Calculated properties

PBE gives monoclinic B3Cd4LuO10 (Cm) a calculated least direct gap of 2.05 eV. As measured, CsI (Pm-3m) has a = 4.566 Å (single crystal). PBEsol predicts that CsCl-type CsI (Pm-3m) has a lattice constant a of 4.508 Å. BLYP gives Sc2Co (I4/mcm) a magnetic moment of 0.00 μB per atom. r2SCAN gives monoclinic GeS3Sn (P21/c) a formation energy of -0.44 eV per atom. PBE+U predicts that MnNb2O6 (Pbcn) (remark: in its own antiferromagnetic order) has a magnetic moment of 0.00 μB per atom. r2SCAN+rVV10 predicts that B20 iron germanide has a formation energy of 0.08 eV per atom. HSE06 predicts that triclinic B4Be4Na2O11 (P1) (r²SCAN-relaxed geometry) has a calculated least direct gap of 6.86 eV. vdW-DF-cx predicts that orthorhombic silicon disulfide has a calculated band gap of 2.66 eV. Experiment gives KCoF3 (Pm-3m) a volume of 13.49 Å³/atom (diffraction). vdW-DF2 gives cubic perovskite potassium cobalt trifluoride a volume of 14.3 Å³ per atom. Experimentally, FeF2 (P42/mnm) has a = 4.69, c = 3.309 Å (tetragonal). r2SCAN0 gives rutile FeF2 (P42/mnm) a lattice constant a of 4.670 Å and a lattice constant c of 3.295 Å. In the lab, GdFe3(BO3)4 (R32) shows a = 9.52, c = 7.544 Å (297 K, diffraction). PBEsol predicts that rhombohedral GdFe3(BO3)4 (gadolinium iron borate) (R32) has a lattice constant c of 7.545 Å. PBE+D3 gives orthorhombic NaO3Os (Pnma) (remark: in its own antiferromagnetic order) a magnetic moment of 0.00 μB per atom.